NaKSe (P4/nmm, #129); HSE06; calculated band gap 2.29 eV
AuCoSe2 (P63/mmc, #194); PBEsol; calculated band gap 0.00 eV
TiTaRuAl5 (P4/mmm, #123); HSE06; calculated band gap 0.00 eV
SrZnAsI (R-3m, #166), on the lattice of CaZnAsI; r2SCAN0; calculated band gap 2.37 eV
MgZn3Y2Si4 (Fmmm, #69); HSE12; calculated band gap 0.00 eV
AgMg2GaO4 (I-42m); PBEsol+U; calculated band gap 0.80 eV
NiPd3Zn4As4 (P-43m, #215); HSE06; calculated band gap 0.00 eV
indium monotelluride-I; HISS; calculated band gap 0.45 eV [lab value: band gap = 0.22 eV (polycrystal, optical absorption)]
Y3Te2Se (P-3m1, #164); HSE06+SOC; calculated band gap 0.00 eV
ordered Hf0.5Ti0.5Ru (Fm-3m, #225), +1.2% biaxial strain in the (001) plane; HSE06; calculated band gap 0.00 eV
In2Ga2AlAs5 (Imm2, #44); GW (G0W0@HSE06); calculated band gap 1.35 eV
SrNiZn2 (R3m, #160); HSE06; calculated band gap 0.00 eV
B11 TiAu, +2.4% uniaxial strain along [001], other dimensions held; HISS; calculated band gap 0.00 eV
CoNi3 (C2/m); HSE03 (remark: doubtful: the cell isn't fully relaxed); calculated band gap 0.00 eV
HfZr3V4Ge4 (I4mm); vdW-DF2; calculated band gap 0.00 eV
HfNiTi2Si4 (Pm, #6); r2SCAN+SOC; calculated band gap 0.00 eV
ordered Hg0.4Mg0.6S (R3m, #160); GW (G0W0@r2SCAN); calculated band gap 2.01 eV
H5NI2 (Imm2, #44); DD-PBE0; calculated band gap 5.85 eV
Mg2Rh2P (P4/mbm, #127); PBEsol+DMFT; calculated band gap 0.00 eV
RbScGeCl6 (P312, #149), -2.25% biaxial strain in the (10-10) plane; DSH; calculated band gap 6.27 eV
In2GaAlSb4 (R3m); HSE06; calculated band gap 0.43 eV
Li2SiSe3 (Imm2, #44); r2SCAN; calculated band gap 1.29 eV
CaInSeS (R3m, #160), on the lattice of CaYSeS; HSE12s; calculated band gap 0.00 eV
PbNb2O6 (C2/m); evGW0@r2SCAN; calculated band gap 4.39 eV